- In3GaSe4 (P3m1), +2% (0001) biaxial strain: PBE+D3(BJ) average volume per atom 29 A^3/atom
- rhombohedral Sb, +2.4% [0001] uniaxial strain, lateral dimensions fixed: GGA-PBEsol (remark: doubtful: the k-mesh, or the interpolation on it, may be too coarse) electronic density of states near the Fermi level (within about 0.2 eV) 0.074 states/eV per atom
- Cu4OS (P-43m): GGA-PBEsol (remark: doubtful) static k value 11
- RuCo4Ni2 (Cm): PET-OMat-S (machine-learned potential) shear modulus (VRH average) 96.43 GPa, polycrystalline Young's modulus (Hill) 244.9 GPa, ν_VRH 0.270, longitudinal wave speed cL in a polycrystal 5.670 km s⁻¹, polycrystalline shear wave velocity 3.184 km s⁻¹, elastic Debye temperature θD 469.7 K
- Ho3CoGa3 (Pnma): GGA-PBE unit-cell edge length a 12.80 Å, lattice constant b 4.433 Å, c 10.24 Å
- Al4AsSb3 (Cmmm): r²SCAN ΔHf 0.3 eV/atom
- CdHgZn2S4 (Cm), -3.6% (010) biaxial strain: r²SCAN conduction-band effective mass 0.16 m_e
- Ga2Al2P3As (Amm2): GW (G0W0@PBEsol) calculated energy band gap 2.0 eV
- B2 MnHg, +3% (111) biaxial strain: GGA-PBE calculated energy band gap 0.0 eV; vs expt.: unstrained MnHg (Pm-3m): band gap = 0 eV (metallic, no gap)
- ZnGeN2 (P21/c): PET-OMat-S+D3(BJ) (machine-learned potential) ΔHf -0.3 eV/atom
- Be (Im-3m): GGA-PBEsol average volume per atom 8 A^3/atom; vs expt.: Be (P63/mmc): volume = 8.11 Å³/atom (diffraction)
- TaMoS4 (P-3m1): LDA electronic density of states near the Fermi level (within about 0.4 eV) 0.320 states/eV per atom
- CsNa2Ni2F7 (I4/mmm): PBE+U average volume per atom 14 A^3/atom
- MoPt2Si3 (Pmc21), -1% uniaxial strain along [001]: GGA-PBEsol electronic density of states near the Fermi level (within about 0.4 eV) 0.205 states/eV per atom, strain-induced change in total energy 1.558 meV per atom, uniaxial stress (tension positive) -3.307 GPa
- In3GaN4 (Cm), +2.4% (001) biaxial strain: GFN1-xTB (tight binding) average volume per atom 17 A^3/atom
- MoSeTe (R3m), +2.4% biaxial strain in the (0001) plane: r²SCAN calculated energy band gap 0.5 eV